First-principles data

DFT-HSE06 gives Mg3Sc3Y(0001) (P6_3/m) (d_slab = 7.8 Å) a calculated bandgap of 0.0 eV.
WC gives AgAuLa2Mg4 (Amm2) a calculated bandgap of 0.0 eV.
rev-vdW-DF2 predicts that SbSiTe3 (Cm) has a calculated bandgap of 0.0 eV. In experiments on SbSiTe3 (R-3), the band gap is 0.6 eV (powder, optical absorption edge).
DFT-HSE06 predicts that AgCu2Ni(11-20) (R-3m) (d_slab = 7.9 Å) has a calculated bandgap of 0.0 eV.
DFT-HSE06 gives Ga3MnY2 (P6_3/mmc) a calculated bandgap of 0.0 eV.
DFT-r2SCAN predicts that a (1 0 0) slab of nickel bismuthide (NiBi) (Cmcm) (d_slab = 7.4 Å) has a calculated bandgap of 0.0 eV. In experiments on bulk NiBi (B8_1, P63/mmc), the band gap is 0 eV (a metal, no gap).
HISS+SOC gives double perovskite barium calcium tungstate(1 1 0) (Fm-3m) (d_slab = 11.8 Å) a calculated bandgap of 4.6 eV. In experiments on bulk Ba2CaWO6 (I4/m), the band gap is 3.6 eV (powder, diffuse reflectance).
HISS+SOC gives BiGaO3 (P2_1/c) a calculated bandgap of 4.5 eV.
DFT-PBEsol gives Al6CoRh2Ru3(0 0 1) (Immm) (d_slab = 18.8 Å) a calculated bandgap of 0.0 eV.
DFT-PBEsol predicts that ZnCd3Sn4As6Sb2 (P1) has a calculated bandgap of 0.0 eV.
r2SCAN+SOC predicts that BBa2Ge2Ir2(0 1 0) (C2/m) (d_slab = 10.7 Å) has a calculated bandgap of 0.0 eV.
r2SCAN+SOC gives Au2Cu(0 0 1) (I4/mmm) (d_slab = 21.9 Å) a calculated bandgap of 0.0 eV.
HISS gives BaAg3Sb2 (C2/m) a calculated bandgap of 0.0 eV.
DFT-r2SCAN predicts that Mn4Ti3V (P4/mmm) has a calculated bandgap of 0.0 eV.
HISS predicts that Ag2AlCuSc4(11-20) (R-3m) (d_slab = 4.7 Å) has a calculated bandgap of 0.0 eV.
DFT-HSE06 predicts that the (110) surface of MgC2 (P42/mnm) (11.1 Å film) has a calculated bandgap of 3.8 eV.